HSEsol+SOC gives tetragonal MnHf₂ (I4/mmm) (on the lattice of Ta2Mn) a N(E) within ~0.2 eV of E_F of 0.669 states/eV per atom and a mean carrier speed at the Fermi energy of 4.530 10⁵ m/s.
rev-vdW-DF2 predicts that 2H-WSSe has an elastic stiffness c33 of 55.43 GPa, an elastic stiffness c44 of 18.39 GPa and a ν_H of 0.200.
DFT-r2SCAN gives orthorhombic Na₂SeO₄ (Cmcm) a harmonic average of the effective mass of holes over crystal directions of 3.221 m₀.
DFT-PBEsol gives orthorhombic SnNi₄Nd (Cmmm) a mass density of 9.129 g/cm3, an average nearest-neighbor distance of 2.518 angstrom, a unit-cell edge length a of 5.045 angstrom, a cell length b of 8.809 angstrom, a cell length c of 4.074 angstrom and a ⟨d_NN⟩ (Sn site, 8-fold coordination) of 2.583 angstrom.
PET-OMat-S (machine-learned potential) predicts that Co3GaAl2In (C2/m) (-4.5% biaxial strain in the (001) plane, other dimensions held) has a strain energy E_s of 67.97 meV/atom and a mean biaxial stress (tension positive) of -19.28 GPa.
GAM predicts that LiInGeSe4 (I-4) has an electron effective mass m* of 0.22 m₀.
rev-vdW-DF2 predicts that monoclinic Sn₂TiS₂Te₂Se₂ (C2/m) (-3% biaxial strain in the (100) plane) (remark: doubtful) has a strain energy E_s of 9.978 meV/atom.
DFT (LDA) predicts that triclinic C₂H₉N₅O₇ (P1̄) has a computed bandgap energy of 1.77 eV.
PET-OMat-S (machine-learned potential) predicts that tetragonal In₄Ir₅Hf (P4/mmm) has a Voigt–Reuss–Hill shear modulus of 63.76 GPa, an isotropic Young's modulus in the Voigt–Reuss–Hill (VRH) scheme of 170.7 GPa, an elastic stiffness c11 of 275.2 GPa, an elastic stiffness c12 of 92.42 GPa, an elastic stiffness c13 of 155.3 GPa and an elastic stiffness c33 of 228.6 GPa.
DFT-PBEsol predicts that tetragonal In₂NaAgTe₄ (I4̄2m) (remark: doubtful: the gap is so narrow that the bands may be inverted) has an electron effective mass m* of 0.05 m₀.
DFT-PBEsol predicts that In2Al3PAs4 (Imm2) (+1% biaxial strain in the (001) plane) (remark: without LO-TO splitting) has a highest phonon wavenumber at q = 0 (without LO–TO splitting) of 385 1/cm.
PBEsol+SOC gives kotulskite (PdTe) (P63/mmc) (+0.75% shear strain between [1-100] and [0001]) a computed bandgap energy of 0.00 eV. Measurements on unstrained PdTe (P63/mmc) find a band gap of 0 eV (a metal, no gap).
rSCAN predicts that MgLa3O (Pm-3m) (+2% uniaxial strain along [001]) has a N(E) within ~0.2 eV of E_F of 0.738 states/eV per atom.
BEEF-vdW predicts that CaZn2Bi2 (P-3m1) (remark: doubtful: the cell is unstable against strain in DFT) has an elastic stiffness c44 of 2.79 GPa and a ν_H of 0.376.
DFT (LDA) predicts that orthorhombic MgPb₂Se₃ (Immm) (+3% biaxial strain in the (001) plane, other dimensions held) has a harmonic average of the effective mass of holes over crystal directions of 0.192 m₀, a strain energy E_s of 17.92 meV/atom and a mean biaxial stress (tension positive) of 3.601 GPa.
MACE-MPA-0 (machine-learned potential) gives PbMg2Cl6 (P-31m) a V/N of 26.2 Å³/atom.
HISS gives monoclinic Ni₅S (C2/m) a computed bandgap energy of 0.00 eV.
DFT-HSE06 gives monoclinic Pb₃STeSe (C2/m) (+2.4% biaxial strain in the (100) plane) a V/N of 30.8 Å³/atom.
DFT-HSE06 predicts that In2MnZnF6 (Fm-3m) (-3% uniaxial strain along [110], other dimensions held) has a computed bandgap energy of 3.58 eV.
GFN1-xTB (tight binding) gives orthorhombic ordered PbSe₀.₇₅Te₀.₂₅ (Cmmm) a V/N of 27.0 Å³/atom.
DFT-r2SCAN predicts that orthorhombic ordered Ir₂Si₀.₅Ge₀.₅ (Pmn2₁) (on the lattice of Co4SiGe) has a bulk modulus B_0 of 826 GPa.
r²SCAN+D3(BJ) predicts that YAlCl6 (C2) has an electron effective mass m* of 1.24 m₀.
rMS-RPBEl gives cubic Hg₇Pt (Fm3̄m) a N(E) within ~0.2 eV of E_F of 0.496 states/eV per atom.
PBEsol+DMFT gives 1T-NbSe₂ (P3̄m1) a largest paramagnetic-state d-shell local moment at long times of 0.156 μ_B, a largest instantaneous d-shell magnetic moment of 1.708 μ_B and a mass enhancement m*/m of 1.121.